Heusler MnRu2Sn, (110)-oriented surface, 4.3 Å slab
functional: r2SCAN+rVV10
remark: not the ground state; doubtful
density of states within about 0.2 eV of the Fermi level: 0.793 states/eV per atom
spin polarisation near the Fermi level: 37.76 %
largest spin moment on one atom: 4.058 μB

ordered In0.5Ga0.5Se0.875Te0.125 in Pm, O_i^{×}, 32-atom supercell
functional: DD-r2SCANH
calculated widest gap near the Fermi level: 1.689 eV
calculated gap between filled and empty levels: 1.689 eV

Ag1 S2 Sb1 in Pnma
functional: DFT (r2SCAN)
volume: 23.9 Å³/atom
measured: Ag1 S2 Sb1 (C2/c): volume = 23.17 Å³/atom (diffraction)

LaO2 in C2/m, (010) surface, 6.1 Å film
functional: hybrid DFT (HSE06)
surface energy: 1.01 J/m2

Ru3 W1 in I4/mmm, (100)-oriented surface, 5.7 Å slab
functional: hybrid DFT (HSE06)
work function: 4.69 eV

La2 O6 Pt1 Zn1 in P21/c, (010)-oriented surface, 5.7 Å slab
functional: HISS
calculated smallest direct gap: 1.449 eV

Pb2SnSTe2 in P3m1, Se substituting for Te (next to 6 Pb), 1 in 8
functional: GW (G₀W₀@r2SCAN)
remark: doubtful: the cells may differ in a second way, such as a distortion that only some of them made, so their differences needn't come from the stated change
calculated widest gap near the Fermi level: 0.484 eV
calculated gap between filled and empty levels: 0.484 eV

Ga7AlN6P2 in Cm, neutral Al-on-Ga antisite (site 6 of 7), 32-atom cell
functional: DFT-PBEsol
density of states within about 0.4 eV of the Fermi level: 0.034 states/eV per atom

chalcopyrite CuInS2 in I-42d, Rh_Cu, on 1 of 8 sublattice sites
functional: SOGGA11
remark: doubtful: the moment doesn't fit the electron count, so bands are partly filled on this k-mesh
net spin moment of the cell: 1.091 μB
largest spin moment on one atom: 0.586 μB

O6 Sn1 Ta2 in C2/m, (010)-oriented surface, 3.8 Å slab
functional: hybrid DFT (HSE06)
calculated band gap: 2.99 eV

Ba2TiS3Se in Immm
functional: DFT-PBEsol
volume: 25.5 Å³/atom

Cu1 La1 Pd1 Sn2 in Cmme, Pt_Pd, on 1 of 6 sublattice sites
functional: hybrid DFT (HSE06)
substitution energy: -0.26 eV

Ir1 Pt1 in P4/nmm, (100)-oriented surface, 9.6 Å slab
functional: r2SCAN+SOC
work function: 5.06 eV

In1 Ni5 V1 in P4/mmm, v_Ni^{×} (12-fold site), 28-atom supercell
functional: DFT (r2SCAN)
density of states within about 0.4 eV of the Fermi level: 0.665 states/eV per atom

Br1 Cl2 H1 Rb4 in P2/m
functional: r2SCAN+D3(BJ)-ATM
calculated widest gap near the Fermi level: 4.036 eV
calculated gap between filled and empty levels: 4.036 eV

ordered In0.6Ga0.4As0.8Sb0.2 in Cm, (010)-oriented surface, 4.2 Å slab
functional: hybrid DFT (HSE06)
mean distance to the nearest neighbour: 2.494 Å
distance between the film's outermost nuclei: 3.331 Å
shortest distance between two atoms: 2.402 Å

Ta1 Ti1 in P4/nmm, (001)-oriented surface, 19.3 Å slab
functional: hybrid DFT (HSE06)
remark: doubtful: it includes the strain energy of another functional's geometry
surface energy: 1.51 J/m2

Fe2 Hf1 O6 Pb1 in Amm2
functional: DFT-PBEsol
remark: not the ground state
formation energy: -1.71 eV/atom

Ni4 Ru1 in Immm
functional: DFT (r2SCAN)
formation energy: 0.12 eV/atom

C1 N3 Nb2 Ti2 in P4mm, (110)-oriented surface, 10.8 Å slab
functional: DFT (r2SCAN)
density of states within about 0.2 eV of the Fermi level: 0.394 states/eV per atom

ordered Cd0.8Hg0.2S0.4Se0.6 in R3m, (11-20)-oriented surface, 4.2 Å slab
functional: BLYP
remark: doubtful: it includes the strain energy of another functional's geometry
surface energy: 0.16 J/m2

ordered ZrSiTe0.5Se0.5 in P4mm
functional: WC
remark: doubtful: it includes the strain energy of another functional's geometry
formation energy: -1.00 eV/atom

Se in P212121, V_Se^{×} (site 1 of 4), 32-atom simulation cell, with respect to the elemental phases
functional: r2SCAN+rVV10
remark: doubtful: it includes the strain energy of another functional's geometry
formation energy: 0.20 eV

O1 Sb1 Se1, 2D slab
functional: DFT (LDA)
electron affinity: 3.90 eV

Bi1 C2 Sn1 Y4 in P-6m2
functional: r2SCAN+D3(BJ)-ATM
remark: doubtful: it includes the strain energy of another functional's geometry
formation energy: -0.77 eV/atom

O8 P2 W1 in P-3m1
functional: hybrid DFT (HSE06)
mean electron effective mass: 0.68 m_e

K1 O2 Sc1 in P63/mmc, P_O, on 1 of 16 sublattice sites
functional: DFT (r2SCAN)
net spin moment of the cell: 1 μB
largest spin moment on one atom: 0.523 μB

ordered CdSn0.5Ge0.5As2 in I-4, (100)-oriented surface, 15.1 Å slab
functional: rev-vdW-DF2
electron affinity: 4.07 eV

Mg3IrAu2 in P4/mmm, (110) surface, 6.6 Å film
functional: DFT (r2SCAN)
work function: 4.20 eV

Be1 Cd2 Mg1 Te4 in Cm, (010)-oriented surface, 6.6 Å slab
functional: hybrid DFT (HSE06)
electron affinity: 3.36 eV

Ag1 In1 Ni2 in P-6m2, Mg_In (9-fold site), on 1 of 9 sublattice sites
functional: r2SCAN+SOC
density of states within about 0.4 eV of the Fermi level: 0.928 states/eV per atom

Mo2 Se8 Ti1 W1 in Pmm2, Mo_i^{×}, 24-atom supercell
functional: OFR2
remark: doubtful: the average over energy may be far from the value at the Fermi level itself, and can even change the other way
density of states within about 0.4 eV of the Fermi level: 0.116 states/eV per atom